ordered GaTe0.25S0.75 in Cm, monoclinic by vdW-DF3-opt1 => computed largest eigenvalue gap in the neighborhood of the Fermi level 1.003 eV, computed E_gap (HOMO-LUMO) 1.003 eV
cinnabar CdTe, point defect Sc_Cd, sublattice concentration 1/12 by HSE06 => computed largest eigenvalue gap in the neighborhood of the Fermi level 1.206 eV [experiment: undoped CdTe (phase not stated): band gap = 1.5 eV (rounded value)]
C in Fd-3m, Se substituting for C, 1 in 54 by PBEsol => computed largest eigenvalue gap in the neighborhood of the Fermi level 3.157 eV, computed E_gap (HOMO-LUMO) 0.000 eV [experiment: undoped C (diamond, Fd-3m): band gap = 5.5 eV (300 K)]
F7 Fr1 Y2 in Cmmm, orthorhombic by DD-PBE0 => computed largest eigenvalue gap in the neighborhood of the Fermi level 11.27 eV, computed E_gap (HOMO-LUMO) 11.27 eV
delafossite CuInO2 in R-3m by r²SCAN50 => computed largest eigenvalue gap in the neighborhood of the Fermi level 4.876 eV, computed E_gap (HOMO-LUMO) 4.876 eV
ordered Ga0.6Al0.4P0.4As0.6 in Cm, monoclinic by HSE06 => computed largest eigenvalue gap in the neighborhood of the Fermi level 2.096 eV, computed E_gap (HOMO-LUMO) 2.096 eV
Se2 Si1 in P2_1/c, monoclinic by r²SCAN+rVV10 => computed largest eigenvalue gap in the neighborhood of the Fermi level 2.661 eV, computed E_gap (HOMO-LUMO) 2.661 eV [experiment: Se2 Si1 (phase not stated): band gap = 2.4 eV]
3R-CuAlO2 by r²SCAN+D3(BJ) => computed largest eigenvalue gap in the neighborhood of the Fermi level 2.289 eV, computed E_gap (HOMO-LUMO) 2.289 eV
orthorhombic CsMnO4 in Pnma, orthorhombic, point defect Re_Mn, sublattice concentration 1/4 by DD-PBE0 => computed largest eigenvalue gap in the neighborhood of the Fermi level 5.785 eV, computed E_gap (HOMO-LUMO) 5.785 eV
Lu2 O7 Sn2 in Fd-3m, cubic, point defect Ca_Lu, sublattice concentration 1/8 by HSE03 => computed largest eigenvalue gap in the neighborhood of the Fermi level 4.147 eV, computed E_gap (HOMO-LUMO) 0.000 eV
Ge1 O6 Ta2 in Cc, monoclinic, point defect Sn_Ge, sublattice concentration 1/4 by HSE06 => computed largest eigenvalue gap in the neighborhood of the Fermi level 3.286 eV, computed E_gap (HOMO-LUMO) 3.286 eV
ordered Mg0.375Cd0.375Zn0.25O in C2/m, monoclinic, point defect In_Zn, sublattice concentration 1/4 by HSE06 => computed largest eigenvalue gap in the neighborhood of the Fermi level 2.269 eV, computed E_gap (HOMO-LUMO) 0.000 eV
ordered RbMg0.5Cd0.5F3 in Fm-3m, cubic, point defect V_F (q = 0), 30-atom simulation cell by r2SCAN => computed largest eigenvalue gap in the neighborhood of the Fermi level 3.723 eV, computed E_gap (HOMO-LUMO) 0.523 eV
chalcopyrite ZnGeP2 in I-42d, tetragonal by HSE06 => computed largest eigenvalue gap in the neighborhood of the Fermi level 1.926 eV, computed E_gap (HOMO-LUMO) 1.926 eV [experiment: band gap = 2.05 eV (experimental pseudodirect gap quoted from Landolt-Börnstein)]
Br3 Cd1 In1 in Pnma, orthorhombic, point defect S_Br (2-fold site), sublattice concentration 1/24 by r²SCAN+rVV10 (remark: doubtful) => computed largest eigenvalue gap in the neighborhood of the Fermi level 1.181 eV
K2NaInI4 in P2/m, neutral K vacancy (site 1 of 2), 32-atom cell by HSE06 => computed largest eigenvalue gap in the neighborhood of the Fermi level 2.279 eV, computed E_gap (HOMO-LUMO) 0.729 eV, total spin moment per cell 1 μ_B, max. atomic spin moment ms 0.360 μ_B
Ba4 P2 S1 in I4_1/amd, tetragonal, point defect F_i (q = 0), 28-atom simulation cell by DD-r²SCANH (remark: doubtful: the k-mesh, or the interpolation on it, may be too coarse) => computed largest eigenvalue gap in the neighborhood of the Fermi level 1.491 eV
Os1 Sb1 Te1 in P2_1/c, monoclinic by HISS => computed largest eigenvalue gap in the neighborhood of the Fermi level 1.830 eV, computed E_gap (HOMO-LUMO) 1.830 eV
InAl3N4 in P21 by r2SCAN => computed largest eigenvalue gap in the neighborhood of the Fermi level 2.998 eV, computed E_gap (HOMO-LUMO) 2.998 eV
orthorhombic LaScO3, point defect Hf_Sc, sublattice concentration 1/8 by rMS-RPBEl => computed largest eigenvalue gap in the neighborhood of the Fermi level 4.345 eV, computed E_gap (HOMO-LUMO) 0.000 eV [experiment: undoped LaScO3 (Pnma): band gap = 6.0 eV (onset of optical conductivity)]
Cd5 Se5 Te1 Zn1 in P3, trigonal by TASK => computed largest eigenvalue gap in the neighborhood of the Fermi level 1.962 eV, computed E_gap (HOMO-LUMO) 1.962 eV
O3 Sn1 Zn1 in Pnc2, orthorhombic, point defect V_O (q = 0) (site 2 of 4), 40-atom simulation cell by DD-r²SCANH => computed largest eigenvalue gap in the neighborhood of the Fermi level 3.274 eV, computed E_gap (HOMO-LUMO) 3.274 eV [experiment: undoped O3 Sn1 Zn1 (R-3): optical gap = 3.7 eV (at an unstated temperature, by optical absorption)]
rhombohedral BiAlO3 in R3c, Ga substituting for Al, 1 in 8 by OFR2 => computed largest eigenvalue gap in the neighborhood of the Fermi level 2.947 eV, computed E_gap (HOMO-LUMO) 2.947 eV
O4 W1 Zn1 in P2/c, monoclinic, point defect Se_Zn, sublattice concentration 1/4 by PBEsol (remark: doubtful) => computed largest eigenvalue gap in the neighborhood of the Fermi level 1.704 eV